Simulation summary

## β-MoSi$_2$
DFT (PBE) results
lowest zone-centre optic mode frequency (negative when imaginary): 191.3 cm⁻¹

## SnSeN2S (space group I-4m2)
PET-MAD-S 1.6 (machine-learned potential) results
average volume per atom: 15.5 Å^3/atom

## PbSe, sheet
DFT (PBE) results
electron affinity χ: 3.33 eV

## SnBi intermetallic (space group I$\bar{4}$m2)
r2SCAN meta-GGA results
average volume per atom: 30.9 Å^3/atom

## InGaAsSb (space group R3m), +1.5% uniaxial strain along [11-20]
DFT-LDA results
average volume per atom: 27.9 Å^3/atom

## fluorite-type Al$_2$Cu, -1.5% biaxial strain in the (001) plane
DFT (PBEsol) results
density of states N(E) averaged over approximately E$_F$ ± 0.2 eV: 0.280 states/eV per atom
average band velocity magnitude at E$_F$: 11.29 10⁵ m/s
energy relative to the unstrained structure: 3.941 meV atom⁻¹
average in-plane stress (σ$_{xx}$ + σ$_{yy}$)/2 (tensile > 0): -2.811 GPa

## CuAlSiSe$_4$ (space group I$\bar{4}$)
rSCAN results
remark: doubtful: it includes the strain energy of another functional's geometry
E$_f$: -0.64 eV per atom

## cotunnite-type BaCl$_2$, -0.75% biaxial strain in the (100) plane
DFT (PBEsol) results
average volume per atom: 28.2 Å^3/atom
experiment: unstrained BaCl2 (Pnma): volume = 29.24 Å³/atom (diffraction)

## hexagonal Ag$_2$O
DFT (PBE) results
average volume per atom: 14.7 Å^3/atom
experiment: Ag2O (Pn-3m): volume = 17.98 Å³/atom (diffraction)

## ReSnS$_2$Te$_2$ (space group P$\bar{6}$m2)
DFT (PBE) results
magnetic moment per atom: 0.00 μ_B/atom

## chalcopyrite CdSnAs$_2$
DFT (PBEsol) results
elastic constant C$_{44}$: 30.67 GPa
isotropic Poisson ratio (VRH): 0.312
longitudinal sound speed in the polycrystalline material: 3.912 km/s
transverse sound velocity v$_t$ of the polycrystalline aggregate: 2.043 km/s
θ$_D$ from elastic constants: 224.0 K
experiment: transverse speed of sound = 2.06 km/s, Debye temperature = 234.4 K (T to 0 K)

## B$_2$NP (space group P3m1)
DFT-LDA results
E$_f$: -0.58 eV per atom

## As2Sb2SeTe5 (space group Pm)
DFT (PBE) results
E$_f$: -0.06 eV per atom

## HfZrGe$_2$O$_8$ (space group Cm)
DFT (PBEsol) results
remark: doubtful
CBM effective mass: 0.92 m₀

## Pt3PdGe2Si2 (space group Pm), +3% biaxial strain in the (001) plane
r2SCAN+rVV10 results
density of states N(E) averaged over approximately E$_F$ ± 0.2 eV: 0.224 states/eV per atom

## wurtzite AlN (space group P6$_3$mc), +2% uniaxial strain along [11-20]
MEAM (force field) results
average volume per atom: 10.5 Å^3/atom
experiment: unstrained AlN (P63mc): volume = 10.43 Å³/atom (diffraction)